compound  symmetry  case  lab value  method  remark  result
strontium manganese oxide (SrMn₂O₄)  C2/c, No. 15  neutral strontium vacancy (VSr), 28-atom supercell  -  HSEsol  -  theoretical widest band gap in the vicinity of the Fermi level 2.268 eV; theoretical highest occupied to lowest unoccupied eigenvalue gap 2.268 eV; net spin magnetisation per cell 0.000 Bohr magnetons; largest single-site spin moment (m_max) 3.200 Bohr magnetons
bismuth oxyselenide (Bi₂O₂Se)  I4/mmm, No. 139  -  -  PBEsol  -  theoretical widest band gap in the vicinity of the Fermi level 0.432 eV; theoretical highest occupied to lowest unoccupied eigenvalue gap 0.432 eV
Ga2TeSe  P-3m1  neutral Te vacancy, 32-atom cell  GaTe0.5Se0.5 (alloy, monoclinic, C2/m): band gap = 1.8 eV (nanostructure, photoluminescence)  HSE06  -  theoretical widest band gap in the vicinity of the Fermi level 0.436 eV; theoretical highest occupied to lowest unoccupied eigenvalue gap 0.436 eV
cotunnite-type calcium hydride  Pnma, No. 62  neutral interstitial fluorine atom (Fᵢ), 24-atom supercell  -  PBE  doubtful  theoretical widest band gap in the vicinity of the Fermi level 1.399 eV; theoretical highest occupied to lowest unoccupied eigenvalue gap 0.277 eV
GaB₄P₅  Cm, No. 8  -  -  r2SCAN  doubtful: the k-points may have missed a band edge, or a crossing of bands  theoretical widest band gap in the vicinity of the Fermi level 0.767 eV; theoretical highest occupied to lowest unoccupied eigenvalue gap 0.767 eV
Mo2SSe3  P3m1  under -1% of biaxial strain in the (0001) plane  -  GFN1-xTB (tight binding)  -  theoretical widest band gap in the vicinity of the Fermi level 1.026 eV; theoretical highest occupied to lowest unoccupied eigenvalue gap 1.026 eV
Cu2GeSe3  Cc  neutral Se vacancy (site 3 of 3), 36-atom cell  undoped Cu2GeSe3 (Cc): band gap = 0.81 eV (300 K, optical absorption edge)  HSE06  -  theoretical widest band gap in the vicinity of the Fermi level 0.691 eV; theoretical highest occupied to lowest unoccupied eigenvalue gap 0.691 eV
GeBiInTe₄  -  lead replacing bismuth (PbBi) in a sheet, in-plane ε_xx = ε_yy = +1%, 1/4 substitution  -  r2SCAN+rVV10  doubtful: the moment doesn't fit the electron count, so bands are partly filled on this k-mesh  theoretical widest band gap in the vicinity of the Fermi level 0.570 eV; theoretical highest occupied to lowest unoccupied eigenvalue gap 0.000 eV